Calculated properties

Q: What does PBEsol give for Ca3MgPd3 (Cmcm, #63)?
A: The volume per atom is 22 Å³ per atom.

Q: What does r2SCAN+U give for Ag2Ni2(TeO3)3 (R3, #146)?
A: The volume per atom is 14 Å³ per atom.

Task: estimate the r2SCAN result for ScMo2C3 (P63/mmc, #194).
Answer: volume per atom 11 Å³ per atom

Q: What does r2SCAN give for TlAuS (Pmma, #51)?
A: The volume per atom is 27 Å³ per atom.

Task: estimate the rev-vdW-DF2 result for Ta2CAs2 (R-3m, #166).
Answer: volume per atom 16 Å³ per atom

Q: What does r2SCAN give for Sr5Sm2Rh (R-3m)?
A: The volume per atom is 46 Å³ per atom.

Task: estimate the r2SCAN+rVV10 result for wurtzite boron nitride.
Answer: volume per atom 6 Å³ per atom
In the lab, BN (F-43m) shows a volume of 5.91 Å³/atom (diffraction).

Q: What does r2SCAN give for Mg3Ti2AlB12 (P6mm, #183)?
A: The volume per atom is 9 Å³ per atom.

Task: estimate the r2SCAN+rVV10 result for SbAsTe3 (C2/m, #12).
Answer: volume per atom 32 Å³ per atom

Q: What does r2SCAN+rVV10 give for ScHO (P21/c)?
A: The volume per atom is 11 Å³ per atom.

Task: estimate the r2SCAN+U result for CsCuO2 (R-3, #148).
Answer: volume per atom 20 Å³ per atom
Experimentally, CsCuO2 (Cmcm) has a volume of 21.59 Å³/atom (diffraction).

Q: What does r2SCAN+rVV10 give for ordered LiVSe0.5S1.5 (Pmc21, #26)?
A: The volume per atom is 15 Å³ per atom.

Q: What does r2SCAN+rVV10 give for tetradymite-type Sb2Te2Se?
A: The volume per atom is 31 Å³ per atom.
In the lab, Sb2Te2Se (R-3m) shows a volume of 30.32 Å³/atom (302 K, diffraction).

Task: estimate the LDA result for TlBi (P63/mmc, #194).
Answer: volume per atom 29 Å³ per atom

Q: What does r2SCAN+rVV10 give for K2NiP2 (Cmcm, #63)?
A: The volume per atom is 24 Å³ per atom.
Experimentally, it has a volume of 24.76 Å³/atom (diffraction).

Task: estimate the HSE06 result for LaYAl2O6 (Pmn21, #31).
Answer: volume per atom 11 Å³ per atom

Task: estimate the r2SCAN+U result for Ra2BaNiO4 (P4/nmm, #129).
Answer: volume per atom 19 Å³ per atom

Task: estimate the r2SCAN result for rock-salt scandium mononitride (Fm-3m, #225).
Answer: volume per atom 11 Å³ per atom
In the lab, ScN (Fm-3m) shows a volume of 10.94 Å³/atom (diffraction).

Task: estimate the HSE06 result for CuPdO2 (Pmmm).
Answer: volume per atom 12 Å³ per atom

Q: What does r2SCAN+rVV10 give for LiScAl2 (Fm-3m, #225)?
A: The volume per atom is 18 Å³ per atom.

Q: What does r2SCAN+rVV10 give for Y6Bi5Te7 (Pmm2)?
A: The volume per atom is 29 Å³ per atom.

Task: estimate the r2SCAN result for InGaTeSe4 (Cc, #9).
Answer: volume per atom 30 Å³ per atom

Q: What does r2SCAN+U give for GdFeO3 (R3c)?
A: The volume per atom is 12 Å³ per atom.
Experiment gives GdFeO3 (Pnma) a volume of 11.50 Å³/atom (diffraction).

Q: What does r2SCAN give for Li2Ti2CoIrSi2 (I-42d, #122)?
A: The volume per atom is 12 Å³ per atom.

Q: What does optB86b-vdW give for LiTa2B2N2 (R-3m, #166)?
A: The volume per atom is 10 Å³ per atom.

Q: What does r2SCAN give for LiBaMgGaS4 (I-4, #82)?
A: The volume per atom is 23 Å³ per atom.

Task: estimate the rev-vdW-DF2 result for Po2Te (P-3m1).
Answer: volume per atom 36 Å³ per atom

Task: estimate the r2SCAN result for Nd2BiHfO4 (P4/mmm, #123).
Answer: volume per atom 17 Å³ per atom

Q: What does r2SCAN give for Li3Zn (Pm-3m, #221)?
A: The volume per atom is 17 Å³ per atom.

Q: What does r2SCAN give for Li2Si2O5 (lithium disilicate) (Aem2, #39)?
A: The volume per atom is 12 Å³ per atom.
Measurements on Li2Si2O5 (Ccc2) find a volume of 11.23 Å³/atom (293 K, diffraction).

Q: What does r2SCAN give for BAsO3 (P212121, #19)?
A: The volume per atom is 14 Å³ per atom.

Task: estimate the r2SCAN result for AuSbS2 (P3121, #152).
Answer: volume per atom 24 Å³ per atom